1. SnCsI2Br (space group #123), Pmmm-type ordering: GGA-PBEsol lattice constant c 6.149 Å, D_calc 4.480 g/cm^3, mean nearest-neighbor separation 3.218 Å
2. W2SSe3 (space group #187), -2% strain applied along the [11-20] axis: PBE+D3(BJ) lattice constant c 25.33 Å, D_calc 9.290 g/cm^3, mean nearest-neighbor separation 2.485 Å, shortest center-to-vertex distance in the S coordination polyhedron 2.409 Å, largest S–ligand distance in the first coordination shell 2.424 Å, mean lateral strain ε_lat 0.316 %
3. Ba4Hf2ZrTiO12 (space group I4mm), -0.5% uniaxial strain along [100]: GGA-PBE lattice constant c 8.363 Å, D_calc 7.098 g/cm^3, mean nearest-neighbor separation 2.217 Å, shortest center-to-vertex distance in the Ti coordination polyhedron 1.919 Å, largest Ti–ligand distance in the first coordination shell 2.137 Å, mean lateral strain ε_lat 0.130 %
4. Co4Pd (space group #139): GGA-PBEsol (remark: doubtful) lattice constant c 17.26 Å
5. GaIn2BAs4 (space group #82), (100) in-plane biaxial strain of -2%: GGA-PBEsol lattice constant c 10.83 Å, D_calc 5.786 g/cm^3, mean nearest-neighbor separation 2.264 Å, shortest center-to-vertex distance in the As coordination polyhedron 2.087 Å, largest As–ligand distance in the first coordination shell 2.090 Å, strain component in the direction normal to (100) 1.889 %
6. GST-124 (space group #166), -2.25% strain applied along the [1-100] axis: GGA-PBEsol lattice constant c 39.11 Å, D_calc 6.835 g/cm^3, mean nearest-neighbor separation 2.957 Å, shortest center-to-vertex distance in the Te coordination polyhedron 2.919 Å, largest Te–ligand distance in the first coordination shell 3.244 Å, mean lateral strain ε_lat 0.814 % [observed: unstrained GeSb2Te4 (stable, layered, R-3m): density 6.467 g/cm³ (calculated from lattice parameters); unstrained GeSb2Te4 (trigonal, R-3m): a = 4.25, c = 41 Å]
7. BiSbSe2Te (space group R3m), +2% uniaxial strain along [1-100]: PBE+D3(BJ) lattice constant c 28.57 Å, D_calc 7.058 g/cm^3, mean nearest-neighbor separation 2.941 Å, shortest center-to-vertex distance in the Sb coordination polyhedron 2.832 Å, largest Sb–ligand distance in the first coordination shell 2.989 Å, mean lateral strain ε_lat -0.653 % [observed: unstrained BiSbSe2Te (R3m): a = 4.16, c = 29.41 Å (powder XRD of crushed crystals)]
8. BeCl2 (space group P-3m1), +1.6% uniaxial strain along [1-100]: PBE+D3(BJ) (remark: doubtful) lattice constant c 5.748 Å
9. Sr2AlNbO6 (space group P4/mmm), +1.5% uniaxial strain along [100]: r²SCAN lattice constant c 7.760 Å, D_calc 5.350 g/cm^3, mean nearest-neighbor separation 2.083 Å, shortest center-to-vertex distance in the O coordination polyhedron 1.930 Å, largest O–ligand distance in the first coordination shell 1.995 Å, mean lateral strain ε_lat -0.352 %
10. ZrSi5N8 (space group I-4), -0.8% uniaxial strain along [100]: GGA-PBE lattice constant c 6.637 Å, D_calc 3.806 g/cm^3, mean nearest-neighbor separation 1.767 Å, shortest center-to-vertex distance in the N coordination polyhedron 1.712 Å, largest N–ligand distance in the first coordination shell 1.829 Å, mean lateral strain ε_lat 0.343 %
11. GeSi3C3Sn (space group #156), -1% strain applied along the [1-100] axis: GGA-PBEsol (remark: doubtful) lattice constant c 11.48 Å, shortest center-to-vertex distance in the Ge coordination polyhedron 2.285 Å, largest Ge–ligand distance in the first coordination shell 2.289 Å
12. titanium orthosilicate (space group #109), (100) in-plane biaxial strain of +0.75%: GGA-PBE lattice constant c 5.789 Å, D_calc 4.096 g/cm^3, mean nearest-neighbor separation 1.809 Å, shortest center-to-vertex distance in the O coordination polyhedron 1.754 Å, largest O–ligand distance in the first coordination shell 1.999 Å, strain component in the direction normal to (100) -0.351 %
13. Al2InScN4 (space group #156), (10-10) in-plane biaxial strain of -1%: GGA-PBEsol lattice constant c 10.53 Å, D_calc 4.497 g/cm^3, mean nearest-neighbor separation 1.956 Å, shortest center-to-vertex distance in the In coordination polyhedron 2.085 Å, largest In–ligand distance in the first coordination shell 2.192 Å, strain component in the direction normal to (10-10) 0.879 %
14. Ga3AlAsSb3 (space group P3m1), -1% biaxial strain in the (10-10) plane: GGA-PBE lattice constant c 14.06 Å, D_calc 4.993 g/cm^3, mean nearest-neighbor separation 2.601 Å, shortest center-to-vertex distance in the Sb coordination polyhedron 2.648 Å, largest Sb–ligand distance in the first coordination shell 2.685 Å, strain component in the direction normal to (10-10) 0.604 %
15. BaCaFe2O6 (space group P4/mmm), no spin: GGA-PBEsol (remark: doubtful) lattice constant c 7.259 Å
16. Ag2PtCeMg4 (space group #166), -1.5% strain applied along the [11-20] axis: GGA-PBEsol lattice constant c 26.40 Å, D_calc 6.602 g/cm^3, mean nearest-neighbor separation 2.728 Å, shortest center-to-vertex distance in the Pt coordination polyhedron 2.559 Å, largest Pt–ligand distance in the first coordination shell 2.794 Å, mean lateral strain ε_lat 0.606 %